DFT results

With r²SCAN, we obtain for beta-ZnP2 in P21/c a modulus of elasticity in shear of 47 GPa and a modulus of elasticity in tension of 117 GPa. In experiments on ZnP2 (P43212), the shear modulus is 39.3 GPa (by ultrasound, on a single crystal).

Calculations on indium(II) sulfide in P63/mmc with r²SCAN+rVV10 with independent particles and HSE06's gap yield a variation of the optical absorption onset with polarisation of 1.36 eV, an IPA optical dielectric constant of 6.53, a theoretical maximum solar cell efficiency for a film 500 nm thick of 24.5 % and an absorption coefficient at 589 nm of 2.13 per μm.

Calculations on Sc2Zr3N4 in P-3m1 (wavelength: 633, thickness: 10) with PBEsol, for the best-conducting or the mean polarisation (remark: above a zero of ε1 at 0.28 eV that is too damped to count) yield a ħω_p of the lowest plasmon (most conductive polarisation or polarisation average) of 14.14 eV.

With r²SCAN0, we obtain for Sr3Ga4O9 in P-1 a high-frequency dielectric constant ε∞ of 2.88, a frequency of the softest optical mode at the Brillouin-zone center of 64 1/cm and a maximum phonon frequency ω_max at Γ (with NAC) of 802 1/cm.

Calculations on ScHf2N3 in C2/m with r²SCAN yield a ρ_calc of 10.70 g/cm³, an energy relative to competing phases of 1 meV per atom, an E_coh of 7.23 eV per atom and a density of states at the Fermi level of 0.23 per eV per atom.

With r²SCAN, we obtain for ordered CdSnSb0.5P1.5(31-1) surface in C2 (remark: may be polar) a surface energy σ of 0.63 J/m².

Calculations on Hg2ZnS3 in Cc with r²SCAN+rVV10 yield a formation energy of -0.45 eV per atom.

With r²SCAN+rVV10, we obtain for KAg3S2(221) surface in Fd-3m (remark: perhaps lowered by a distortion) a surface energy σ of 0.52 J/m².

With HSE06+D3, we obtain for Si2Te in Cmcm a ρ_calc of 4.14 g/cm³ and an energy relative to competing phases of 52 meV per atom.

Calculations on NaSbI4 in P2/c (temperature: 600, bands: hse06, carriers: holes, doping: 19) with perturbation theory (r²SCAN) yield a clamped-ion permittivity ε∞ used for AMSET transport calculations of 5.3.

With GGA-PBEsol, we obtain for zinc-blende FeN in F-43m a modulus of elasticity in shear of 77.9 GPa and a modulus of elasticity in tension of 215 GPa.

With r²SCAN, we obtain for Sc3GaS6 in R3 a modulus of elasticity in shear of 31 GPa and a modulus of elasticity in tension of 84 GPa.